First-principles data

trigonal GaAl5P3As3 (No. 156), under biaxial strain of -1% in the (0001) plane | PET-OMat-S (machine-learned potential) | volume: 21.9 Å^3/atom
trigonal KTlCl2 (No. 164) | MACE-MPA-0 (machine-learned potential) | volume: 34.1 Å^3/atom
rutile tin dioxide (No. 136) | PBE | volume: 12.6 Å^3/atom; vs expt.: volume = 11.92 Å³/atom (diffraction)
tetragonal LaMn2Ge2 (No. 139), under biaxial strain of -3% in the (001) plane | PBE | volume: 17.9 Å^3/atom
tetragonal ordered InP0.5As0.5 (No. 115), under 4 GPa | RPBE | volume: 27.1 Å^3/atom
cubic indium suboxide (No. 224) | PET-OMAD-S (machine-learned potential) | volume: 21.4 Å^3/atom
tetragonal thallium tetrafluoroaluminate (No. 140), under biaxial strain of +1.5% in the (110) plane | PBEsol | volume: 14.1 Å^3/atom; vs expt.: unstrained TlAlF4 (I4/mcm): volume = 14.11 Å³/atom (diffraction)
rhombohedral CuBiBr4 (No. 166) | PBE | volume: 29.9 Å^3/atom